Task: estimate the a fit to the RPA's screening (on r2SCAN's bands) result for Zn4Ta2O9 (#165).
Answer: screening wave vector 1.44 Å⁻¹

Q: What does r2SCAN+rVV10 give for tungstenite (WS2) (#194)?
A: The rigidity modulus is 35 GPa and the elastic modulus is 87 GPa.
In the lab, WS2 (P63/mmc) shows a Young's modulus of 302.4 GPa (monolayer).

Task: estimate the HSEsol result for Sn2P2S6 (#36).
Answer: mean atomic volume 25.5 Å³ per atom
When Sn2P2S6 (P21/c) is measured, the volume is 22.66 Å³/atom (diffraction).

Q: What does r²SCAN give for Sc2Tc3Ni (#194)?
A: The maximum local magnetic moment is 0.21 Bohr magnetons, the magnetic polarization J is 0.06 T, the magnitude of the spin polarisation of the Fermi-level density of states is 3 % and the energy of the lowest non-ferromagnetic order relative to the ferromagnetic state is 5 meV per magnetic atom.

Task: estimate the r²SCAN result for the (10-17) HfTi2Nb4Mo surface (#160).
Answer: γ_surf 2.25 J/m²

Q: What does linear response in r2SCAN give for NbBe2C2 (#194) (spin-orbit: if heavy)?
A: The EPC constant λ is 1.22.

Q: What does r2SCAN+rVV10 give for MgHgCd (#107)?
A: The net magnetization is 0.00 μ_B/atom.

Q: What does linear response in r2SCAN give for MgNi4P3 (#123)?
A: The EPC constant λ is 0.39.